Calculated properties

When BCaGaO₆Sn [R3, No. 146] is calculated with DFT-HSE06, the atomic volume is 12 Å³ per atom.
We ran DFT-PBEsol on Au₂FePt₃ [C2/m, No. 12] and found that its atomic volume is 15 Å³ per atom.
We ran DFT-PBEsol on AsAuTe [P2₁/c, No. 14] and found that its atomic volume is 26 Å³ per atom.
When Pd₂Ti [I4/mmm, No. 139] is calculated with BEEF-vdW, the atomic volume is 16 Å³ per atom.
When Ta3Nb3Pt2 [R32] is calculated with SOGGA, the atomic volume is 17 Å³ per atom.
When Cd₂K₂SSe₂ [C2/m, No. 12] is calculated with DFT-r2SCAN, the atomic volume is 30 Å³ per atom.
When Ag₃Li₂Lu [P3̄m1, No. 164] is calculated with DFT-r2SCAN, the atomic volume is 18 Å³ per atom.
We ran DFT-HSE06 on Ca₆HfS₃Se₅ [Fmm2, No. 42] and found that its atomic volume is 26 Å³ per atom.
We ran DFT-HSE06 on cubic spinel CdIn₂O₄ and found that its atomic volume is 14 Å³ per atom. Experimentally, it has a volume of 13.75 Å³/atom (diffraction).
When Al₉Co₄Ni₂ [R3, No. 146] is calculated with DFT-PBEsol, the atomic volume is 13 Å³ per atom.
We ran DFT-PBEsol on BaIn₂Ir [Cmcm, No. 63] and found that its atomic volume is 25 Å³ per atom. In experiments on it, the volume is 25.71 Å³/atom (diffraction).
We ran PET-OMat-S (machine-learned potential) on Sc3Hf4Zr4 [Immm] and found that its atomic volume is 23 Å³ per atom.